DFT results

Calculations on Zn3SnO (Pm-3m) with r2SCAN+SOC yield a cell volume per atom of 15.6 Å^3/atom.
Calculations on Sc3In2Al2N7 (R-3m, rhombohedral) ((0001) in-plane biaxial strain of -1%) with r²SCAN yield a cell volume per atom of 10.7 Å^3/atom.
With PET-OMat-S (machine-learned potential), we obtain for Zr2GaC (R3m, rhombohedral) a cell volume per atom of 17.2 Å^3/atom.
Calculations on MgHfZn (P4/nmm, tetragonal) with r²SCAN yield a cell volume per atom of 19.2 Å^3/atom.
With PET-OMAD-S (machine-learned potential), we obtain for cadmium carbodiimide (CdCN2) (R-3m, rhombohedral) a cell volume per atom of 13.1 Å^3/atom. In the lab, it shows a volume of 13.10 Å³/atom (diffraction).
Calculations on HfPtSi (F-43m) (+1% uniaxial strain along [001]) with PET-MAD-S 1.6 (machine-learned potential) yield a cell volume per atom of 18.6 Å^3/atom. In experiments on unstrained HfPtSi (Pnma), the volume is 15.91 Å³/atom (diffraction).
Calculations on Ga2AlIn2Sb5 (R3m, rhombohedral) with SCAN+rVV10 yield a cell volume per atom of 30.9 Å^3/atom.
Calculations on TiV3C2 (P3m1, trigonal) with HISS yield a cell volume per atom of 10.8 Å^3/atom.
Calculations on ZrTiFeAl3 (R3m, rhombohedral) with PBEsol yield a cell volume per atom of 15.5 Å^3/atom.
Calculations on Cs2MoOF5 (I4mm) (-2.4% biaxial strain in the (001) plane) with HSE06 yield a cell volume per atom of 21.8 Å^3/atom.
With PET-MAD-S 1.6 (machine-learned potential), we obtain for Li3H2F (Immm, orthorhombic) a cell volume per atom of 8.0 Å^3/atom.
With HISS, we obtain for Rh2Cu (I4/mmm) a cell volume per atom of 13.1 Å^3/atom.
With B3LYP, we obtain for Cd3Zn3S2Se4 (P3m1, trigonal) a cell volume per atom of 26.0 Å^3/atom.
Calculations on Cu2GaSbSe4 (I-42m, tetragonal) with PBEsol yield a cell volume per atom of 23.7 Å^3/atom.
With GAM, we obtain for LiRh2Al (Fm-3m, cubic) a cell volume per atom of 13.1 Å^3/atom.
Calculations on Ir2PtCuAl4 (C222, orthorhombic) with rVV10 yield a cell volume per atom of 14.4 Å^3/atom.
Calculations on MgZr2Rh (P4mm) (+1% uniaxial strain along [110]) with optB88-vdW yield a cell volume per atom of 19.8 Å^3/atom.
With PET-OMat-S (machine-learned potential), we obtain for ordered Hf0.75Ti0.25C (Pmmm, orthorhombic) a cell volume per atom of 12.0 Å^3/atom.
Calculations on ordered Ba2Zn0.25Cd0.75 (C2/m, monoclinic) with PET-MAD-S 1.6 (machine-learned potential) yield a cell volume per atom of 45.6 Å^3/atom.
Calculations on Ta3V2 (Fmmm, orthorhombic) with PET-MAD-S 1.6 (machine-learned potential) yield a cell volume per atom of 16.4 Å^3/atom.
Calculations on Sr2Li2HfSe5 (C2/m, monoclinic) ((001) in-plane biaxial strain of -1.5%) with PET-OMAD-S (machine-learned potential) yield a cell volume per atom of 23.3 Å^3/atom.
Calculations on Zr2TaC3 (P-3m1, trigonal) with LDA yield a cell volume per atom of 11.9 Å^3/atom.
With LDA, we obtain for Sr2CdI6 (P-31m, trigonal) (at p = 3 GPa) a cell volume per atom of 34.8 Å^3/atom.
With PET-MAD-S 1.6 (machine-learned potential), we obtain for Y3Zr3SbAs5 (Cm, monoclinic) a cell volume per atom of 23.0 Å^3/atom.
Calculations on GaAlS3 (Cmc21) with r2SCAN+D3(BJ) yield a cell volume per atom of 19.5 Å^3/atom.
Calculations on LaLuCu2O2Te2 (P4mm, tetragonal) with PBEsol yield a cell volume per atom of 18.6 Å^3/atom.
With PBEsol, we obtain for Ga3AlN3As (P3m1, trigonal) a cell volume per atom of 13.6 Å^3/atom.
Calculations on B2NP (R3m, rhombohedral) with r²SCAN yield a cell volume per atom of 8.8 Å^3/atom.
Calculations on B2 VRu (Pm-3m) (+3% uniaxial strain along [111]) with HSE06 yield a cell volume per atom of 13.2 Å^3/atom. When unstrained VRu (Pm-3m) is measured, the volume is 13.50 Å³/atom (diffraction).
With r2SCAN+SOC, we obtain for SrLaSi2 (Pmc21, orthorhombic) a cell volume per atom of 26.5 Å^3/atom.
Calculations on Co4NbV3 (I4/mmm, tetragonal) with optPBE-vdW yield a cell volume per atom of 12.4 Å^3/atom.
Calculations on MgCd3Pt4In4 (P-43m) with r²SCAN yield a cell volume per atom of 21.6 Å^3/atom.